Calculated properties

## anti-Ruddlesden–Popper Ca4As2O (I4/mmm), +0.75% biaxial strain in the (100) plane
r2SCAN meta-GGA results
CBM effective mass: 0.30 mₑ

## Au2Ca3Hg2Sb4 (P-3m1)
MACE-MPA-0 (machine-learned potential) results
incompressibility: 42 GPa

## antiperovskite Ba3OSn, +3% biaxial strain parallel to (001)
PET-MAD-S 1.6 (machine-learned potential) results
mean atomic volume: 33.8 Å3/atom
experiment: unstrained Ba3OSn (Pm-3m): volume = 32.34 Å³/atom (diffraction)

## AlH6KRu (P312)
HSE06 hybrid DFT results
ΔE_f: -0.34 eV/atom